First-principles data

compound & space group & case & theory & remark & result & observed \\
\hline
Al1 As4 B1 Ga1 In1 & Pm & at 6 GPa & DFT (LDA) & - & wavenumber of the lowest-lying optical phonon at the Brillouin zone centre (negative if imaginary) 41.97 cm^-1 & - \\
Ir1 Mo3 Ti4 & Pmmm & - & HISS & - & DOS within ~0.2 eV of EF 0.957 states/eV per atom & - \\
Ag1 Al1 Se2 & P-4m2 & - & DFT-r2SCAN & - & ΔHf -0.71 eV/atom & - \\
Na2CN2 & C2/m & - & RS-DDH & - & calculated direct band gap 6.039 eV & - \\
Al3 C1 Co8 & P422 & - & DFT (LDA) & - & net magnetization 0.61 μB/atom & - \\
Br5 Cs1 In1 Rb1 & Pmmm & - & WC & - & calculated band gap Eg 1.88 eV & - \\
C3 Nb1 Ti2 W3 & P3m1 & - & DFT-PBEsol & - & electrical resistivity at 300 K 31.3 micro-ohm cm & - \\
Cu3 Zn1 & P6_3/mmc & - & r2SCAN+SOC & - & DOS within ~0.2 eV of EF 0.257 states/eV per atom & - \\
Pd1 Rb2 S2 & Immm & on the lattice of K2PdS2 & DFT-r2SCAN & - & wavenumber of the lowest-lying optical phonon at the Brillouin zone centre (negative if imaginary) 65.67 cm^-1; mean electronic dielectric constant ε∞ 5.308; isotropically averaged refractive index n(λ → ∞) 2.304 & - \\
Y3Lu3Ru4In2 & I4/mmm & - & HISS & - & volume 21.1 Å3/atom & - \\
Ge4 P4 Ru1 & P1 & -3% biaxial strain in the (001) plane & DFT-PBEsol & - & volume 17.2 Å3/atom & - \\
Al1 B8 Mg2 Ta1 & P6/mmm & - & AM05 & - & DOS within ~0.4 eV of EF 0.151 states/eV per atom & - \\
Ag2Ni3As & R-3m & - & mBEEF & doubtful: it includes the strain energy of another functional's geometry & ΔHf -0.04 eV/atom & - \\
BaRh2Sn & R-3m & -0.75% uniaxial strain along [0001] & DFT-r2SCAN & - & volume 25.2 Å3/atom & - \\
Nb1 Ta4 Ti1 & F-43m & on the lattice of TiNbCr4 & DFT-PBEsol & without LO-TO splitting & ω_max(Γ) 446 cm^-1 & - \\
AgCd2GaO4 & Pmn21 & - & r2SCAN+D4 & - & conduction-band effective mass 0.18 mₑ & - \\
Al1 C1 O1 Y1 & R-3m & - & SOGGA11 & - & ΔHf -1.67 eV/atom & - \\
ordered CuGeS0.5Te1.5 & R3m & - & DFT-HSE06 & - & ΔHf 0.00 eV/atom & - \\
zinc-blende InP & F-43m & +2.4% uniaxial strain along [110] & DFT-PBEsol & - & calculated direct band gap 0.436 eV & unstrained InP (zincblende, F-43m): band gap = 1.42 eV \\
Co1 Cu1 Ni1 Sn2 & P3m1 & +1% biaxial strain in the (11-20) plane & CHGNet 0.3.0 (machine-learned potential) & - & volume 16.2 Å3/atom & - \\
Ni1 Pt1 & R-3m & -0.5% biaxial strain in the (11-20) plane & r2SCAN+rVV10 & - & DOS within ~0.2 eV of EF 0.630 states/eV per atom; mean Fermi speed 5.421 10⁵ m/s; spin polarization ratio near the Fermi energy -44.72 %; maximum spin magnetic moment on a single atom 0.969 μB; ΔE vs. the undeformed cell 0.891 meV atom⁻¹; mean biaxial stress (tension positive) -2.138 GPa & unstrained Ni0.5Pt0.5 (alloy, Fm-3m): ordered moment = 0.28 μB (for Ni, magnetic diffuse neutron scattering) \\
Hf1 Mg1 Pt1 Zn1 & F-43m & - & DFT-PBEsol & without LO-TO splitting & ω_max(Γ) 274 cm^-1 & - \\
wurtzite MgSe & - & +0.75% biaxial strain in the (11-20) plane & DFT-PBEsol & - & wavenumber of the lowest-lying optical phonon at the Brillouin zone centre (negative if imaginary) 53.75 cm^-1; mean electronic dielectric constant ε∞ 4.754; isotropically averaged refractive index n(λ → ∞) 2.180 & unstrained MgSe (phase not stated): refractive index = 2.48 (at 589 nm); unstrained MgSe (rock-salt, Fm-3m): electronic permittivity = 5.95 \\
cubic inverse perovskite Ca3GeO & - & +1.5% uniaxial strain along [001], other dimensions held & PET-OMat-S (machine-learned potential) & without LO-TO splitting & ω_max(Γ) 323 cm^-1 & - \\
Lu1 Mg1 Zn1 & P-62m & - & PET-OMat-S (machine-learned potential) & - & Voigt–Reuss–Hill shear modulus 19.32 GPa; Young's modulus E in the Hill approximation 51.79 GPa; elastic tensor component C11 84.21 GPa; elastic tensor component C12 33.79 GPa; elastic tensor component C13 52.26 GPa; elastic tensor component C33 52.89 GPa & - \\
N1 Sb1 Ti2 & P6_3/mmc & - & MS2 & - & volume 14.3 Å3/atom & - \\
Ge2 Mg1 O6 Ru1 & C2/m & - & DFT-PBEsol & - & volume 10.9 Å3/atom & - \\
C2 Hf3 N1 & P-3m1 & +1.8% shear strain between [0001] and [1-100] & DFT-r2SCAN & - & average distance from each atom to its closest neighbor 2.267 Å; minimum first-shell distance around N 2.295 Å; longest N bond length in the first coordination shell 2.341 Å & - \\
F3 Mo1 Na3 O3 & R3 & -3% biaxial strain in the (0001) plane & r2SCAN+D3(BJ)-ATM & - & mean electronic dielectric constant ε∞ 2.481; isotropically averaged refractive index n(λ → ∞) 1.575; signed birefringence (nε − nω) -0.093 & - \\
ordered LiTe0.75S0.25 & P1 & - & DFT-PBEsol & - & polycrystalline P-wave velocity 3.306 km s⁻¹; vt (polycrystal) 1.712 km s⁻¹; Debye temperature from elastic wave velocities 197.4 K & - \\
Au1 Pd1 Zr4 & I422 & on the lattice of Zr4PdCu & r2SCAN+SOC & - & calculated band gap Eg 0.00 eV & - \\
MgZn4SeTe4 & R3m & at 4 GPa & DFT-HSE06 & - & calculated direct band gap 1.842 eV & - \\